With r2SCAN+rVV10, we obtain for BaGa3Te4 [R-3m] a formation energy of -0.78 eV/atom. Calculations on NbMo6S8 [R-3] with r2SCAN yield a formation energy of -0.78 eV/atom. With r2SCAN+U, we obtain for Sr2CoO2Cl2 [I4/mmm] a current spin polarization P (maximized over direction) of 0.0 %, a maximum altermagnetic spin splitting of 0.00 eV and an avg. altermagnetic splitting ΔE_avg of 0.000 eV. With HSE06, we obtain for Rb2SiBr6 [Fm-3m] a calculated band gap of 2.50 eV. Calculations on K3CuC4 [R-3m] with r2SCAN yield a calculated band gap of 3.06 eV. With HSE06, we obtain for Tl2Hf2O5 [C2/m] a formation energy of -2.49 eV/atom. Calculations on PbCu2O4 [I41/a] with r2SCAN yield a maximum local magnetic moment of 0.57 μB, a magnetisation μ0M of 0.00 T and an energetic preference for ferromagnetism over the lowest-lying alternative ordering of -9 meV per magnetic atom. Calculations on TbNi2BeSi [I4mm] with PBE (remark: 4f moments left out) yield a total magnetic moment per atom of 0.00 Bohr magnetons per atom. When BaTiO3 (P4mm) is measured, the smallest direct gap is 3.05 eV (298 K, optical absorption). When BaTiO3 (perovskite, P4mm) is measured, the density is 6.02 g/cm³. With r2SCANh, we obtain for BaTiO3 [Cmcm] a calculated smallest direct gap of 5.00 eV, a volumetric mass density of 4.33 g/cm³ and a decomposition energy ΔEd (compound minus competing phases) of 60 meV/atom. Calculations on copper manganite (CuMn2O4) [P4122] with r2SCAN yield a maximum local magnetic moment of 3.75 μB, a magnetisation μ0M of 0.16 T and an energetic preference for ferromagnetism over the lowest-lying alternative ordering of -16 meV per magnetic atom. Calculations on ordered GeSe0.5S0.5 [P63mc] with r2SCAN+rVV10 yield a formation energy of -0.25 eV/atom. In the lab, H2O (R-3) shows a volume of 8.32 Å³/atom (diffraction). Calculations on water (H2O) [P42nm] with r2SCAN+rVV10 yield a volume of 6.1 A^3/atom. With r2SCAN, we obtain for Na2MnIrO6 [P21/c] a formation energy of -1.46 eV/atom. Experimentally, MgSO4 (phase not stated) has a formation enthalpy of -1278 kJ/mol (298 K). Calculations on magnesium sulphate (MgSO4) [I-4] with r2SCAN yield a formation energy of -2.06 eV/atom. With r2SCAN, we obtain for Ba2CuReO6 [P63mc] (no spin) a formation energy of -2.25 eV/atom. Calculations on Bi2O2(SeO3) [Aem2] with r2SCAN yield a formation energy of -1.17 eV/atom. Experiment gives CsI (Pm-3m) a band gap of 6.4 eV and a density of 4.51 g/cm³ (CsCl type). With HSE06, we obtain for cubic cesium iodide a calculated smallest direct gap of 4.81 eV, a volumetric mass density of 4.30 g/cm³ and a decomposition energy ΔEd (compound minus competing phases) of 27 meV/atom. Calculations on TiFe2Co [F-43m] with r2SCAN yield a formation energy of -0.21 eV/atom. Calculations on Cs2Sn4Se9 [C2] with r2SCAN yield a total magnetic moment per atom of 0.00 Bohr magnetons per atom. With r2SCAN+U, we obtain for tricobalt tellurate (Co3TeO6) [R3] a volumetric mass density of 6.15 g/cm³ and a decomposition energy ΔEd (compound minus competing phases) of 7 meV/atom. With r2SCAN+U, we obtain for MnFeVO4 [Imma] a formation energy of -2.10 eV/atom. With r2SCAN+rVV10, we obtain for K3AgCr2O8 [P-3m1] a formation energy of -1.94 eV/atom. With r2SCAN, we obtain for ZrSCl [I-4m2] a volume of 24.1 A^3/atom. With r2SCAN, we obtain for TlBa2SbO6 [R-3] a total magnetic moment per atom of 0.00 Bohr magnetons per atom.